First-principles data

formula, symmetry, system, expt., method, remark, result
Mg5Se2Te3, C2/m, -, -, mBJ, -, theoretical largest gap near E_F 1.199 eV; theoretical gap between the highest occupied and lowest unoccupied levels 1.199 eV
O6 Sr2 Ta1 Ti1, "P4/mmm, no. 123", "Bi-on-Sr substitution (BiSr), 12.5% Bi", -, DFT (r2SCAN), -, a 3.997 Å; cell parameter along the c axis 7.976 Å; average distance from the impurity site to the 12 nearest atoms 2.820 Å; change in average atomic volume 0.701 %
vanadium nitride, "F-43m, no. 216", -, VN (Fm-3m): volume 8.77 Å³/atom (diffraction), MACE-MPA-0 (machine-learned potential), -, atomic volume 10.4 Å³/atom
SnGeSi14, P-4m2, "neutral Si vacancy (site 1 of 4), 32-atom cell", -, DFT (PBEsol), "doubtful: the moment doesn't fit the electron count, so bands are partly filled on this k-mesh", net μ_spin per cell 0.578 μB; highest spin moment of any atom 0.090 μB
Cd1 S3 Sn1, "R3m, no. 160", -, -, MACE-MPA-0 (machine-learned potential), doubtful: it includes the strain energy of another functional's geometry, heat of formation -0.28 eV/atom
Hf3 N6 Ti1 Zr2, "C2/m, no. 12", -, -, MACE-MPA-0 (machine-learned potential), -, heat of formation -1.77 eV/atom
Hf1 S4 Sn1, "P3m1, no. 156", "As-on-S substitution (AsS) (site 1 of 4), 1 in 16", -, r²SCAN+rVV10, "doubtful: the moment doesn't fit the electron count, so bands are partly filled on this k-mesh", net μ_spin per cell 0.556 μB; highest spin moment of any atom 0.132 μB
InGa2Al3N6, Pm, "neutral Al vacancy (site 2 of 3), 24-atom cell, from the pure elements", -, DFT (PBEsol), -, defect formation energy 8.95 eV
Ge2 Hf3 N8 Si1, "Pm, no. 6", -, -, PET-OMAD-S (machine-learned potential), -, maximum zone-centre phonon frequency ω_max of the modelled cell 930.6 1/cm
N1 Zr2 (100), "P42/mnm, no. 136", 8.1 Å film, -, DFT (PBEsol), -, mean distance to the closest neighbouring atom 2.211 Å; separation of the film's two opposite outermost atomic planes 6.921 Å; shortest interatomic distance d_min 2.123 Å
Hf1 O4 W1, "Pc, no. 7", -, -, DFT (PBEsol), -, mean density of states in a window of roughly ±0.4 eV centred on E_F 0.342 states/eV per atom
Ag1 Mg1 Y1, "P31m, no. 157", "Ca-on-Y substitution (CaY), 1 in 9", -, SevenNet-0 (machine-learned potential), -, substitution energy 0.06 eV
boron nitride, "P-6m2, no. 187", "nanosheet, 3 layers", -, rVV10, -, ionization potential (IP) 5.83 eV
Li2GaAlO4, C2/m, -, -, DFT (PBEsol), -, theoretical lowest direct bandgap 5.081 eV
SrAlGe, P-6m2, "(11-20) surface, 6.4 Å film", -, DFT (r2SCAN), -, mean distance to the closest neighbouring atom 2.737 Å; separation of the film's two opposite outermost atomic planes 4.572 Å; shortest interatomic distance d_min 2.437 Å
Ca1 Cl1 F1 (11-20), "P63/mmc, no. 194", 5.9 Å film, -, DFT (r2SCAN), -, mean distance to the closest neighbouring atom 2.376 Å; separation of the film's two opposite outermost atomic planes 4.322 Å; shortest interatomic distance d_min 2.118 Å
Cd2 Cl1 P1, "P3m1, no. 156", "nanosheet, 2 layers", -, PBE+D3(BJ), doubtful, work function φ 4.53 eV
Mn1 Si4 Ta1 (100), "C2/m, no. 12", 11.7 Å film, -, DFT (PBE), -, specific surface energy 1.49 J/m2
Au1 Na3 O1, "Pm-3m, no. 221", -, -, DFT (PBEsol), -, effective mass of electrons 0.23 m0
Sn4S2TeSe5, Pm, -, -, LAK, doubtful: it includes the strain energy of another functional's geometry, heat of formation -0.29 eV/atom
delafossite PtCoO2 (11-20), -, 7.0 Å film, -, PBE+U, -, mean density of states in a window of roughly ±0.2 eV centred on E_F 0.284 states/eV per atom
zinc-blende SiGe, F-43m, "Ga substituting for Si, 1 in 16", -, DFT (PBE), -, a 5.606 Å; average distance from the impurity site to the 4 nearest atoms 2.454 Å; change in average atomic volume 0.476 %
Ba2 O1 S1 (11-20), "P3m1, no. 156", 9.2 Å film, -, HSE06@PBE, -, ionization potential (IP) 4.65 eV
BaTa2O6, Pbam, "(100) surface, 6.1 Å film", -, DFT (PBE), -, electron affinity (EA) 2.65 eV